Simulation summary

| crystal | space group | system | method | remark | top optical phonon [cm-1] | experiment |
|---|---|---|---|---|---|---|
| rock-salt cesium fluoride | - | - | GGA-PBEsol | without LO-TO splitting | 119 | CsF (Fm-3m): highest zone-centre phonon 127 cm⁻¹ (film, far-infrared transmission) |
| NiAgIn2 | C2/m | - | PET-OMat-S (machine-learned potential) | without LO-TO splitting | 206 | - |
| hexagonal BaTiO3 | P63/mmc | -2% uniaxial strain along [1-100] | rigid-ion Morse (force field) | without LO-TO splitting | 831 | unstrained BaTiO3 (P4mm): highest zone-centre phonon 519 cm⁻¹ (polycrystal, Raman) |
| GaB4N5 | R3m | - | PET-MAD-S 1.6 (machine-learned potential) | without LO-TO splitting | 1247 | - |
| ordered Cd0.5Hg0.5S | P-4m2 | strained +4.5% in shear between [110] and [001] | PBE+D3(BJ) | without LO-TO splitting | 276 | - |
| SrZn2N2 | P-3m1 | - | PET-OMAD-S (machine-learned potential) | without LO-TO splitting | 463 | - |
| hafnium diselenide | - | ultrathin sheet | GGA-PBEsol | without LO-TO splitting | 227 | - |
| Cu2Zn3O5 | R3m | - | MACE-MPA-0 (machine-learned potential) | without LO-TO splitting | 502 | - |
| vacancy-ordered double perovskite rubidium hexachlorotellurate | Fm-3m | - | revPBE+D3(BJ) | without LO-TO splitting | 285 | highest zone-centre phonon 300 cm⁻¹ (powder, Raman) |
| RuNi2Pb | Fm-3m | - | PET-OMat-S (machine-learned potential) | without LO-TO splitting | 169 | - |
| indium monosulfide | P6_3/mmc | - | PET-OMat-S+D3(BJ) (machine-learned potential) | without LO-TO splitting | 296 | InS (Pnnm): highest zone-centre phonon 317.6 cm⁻¹ (single crystal, 300 K, Raman scattering) |
| Zr4SiO10 | R-3m | - | SevenNet-l3i5 (machine-learned potential) | without LO-TO splitting | 741 | - |
| trigonal selenium | P3_121 | under uniaxial strain of +2% in the [11-20] direction | PBE+D3(BJ) | doubtful: it relaxed to a cell whose proportions differ from the given one's by over 8%; without LO-TO splitting | 205 | unstrained Se (P3221): highest zone-centre phonon 237 cm⁻¹ (Raman-active A1 mode) |
| ordered W0.5Mo0.5SSe | P-6m2 | biaxial ε_∥ = -4.5%, (0001) plane | PBE+D3(BJ) | without LO-TO splitting | 444 | - |
| Hf5NbC6 | C2/m | - | MACE-MPA-0 (machine-learned potential) | without LO-TO splitting | 698 | - |
| ordered Mg0.2Zn0.8O | R-3m | - | MACE-MPA-0 (machine-learned potential) | without LO-TO splitting | 531 | - |
| zinc-blende gallium phosphide | F-43m | biaxial ε_∥ = +2.4%, (001) plane | GGA-PBE | without LO-TO splitting | 332 | unstrained GaP (F-43m): highest zone-centre phonon 366 cm⁻¹ (300 K, infrared reflectivity) |
| In7PAs5Sb | R3m | - | PET-OMAD-S (machine-learned potential) | without LO-TO splitting | 308 | - |
| zinc-blende ZnSe | F-43m | -2% biaxial strain in the (001) plane | GGA-PBEsol | without LO-TO splitting | 217 | unstrained ZnSe (zincblende, F-43m): highest zone-centre phonon 207 cm⁻¹ (Raman scattering) |
| TiW | Cmmm | - | r²SCAN | without LO-TO splitting | 240 | - |
| InGaAs2 | P3m1 | - | PET-MAD-S 1.6+D3(BJ) (machine-learned potential) | without LO-TO splitting | 247 | - |
| HfTiO4 | C2/m | - | GGA-PBE | without LO-TO splitting | 760 | - |
| Ga2Al3As4P | R3m | - | GFN1-xTB (tight binding) | without LO-TO splitting | 407 | - |
| Sc3BBi | Pm-3m | - | MACE-MPA-0 (machine-learned potential) | without LO-TO splitting | 356 | - |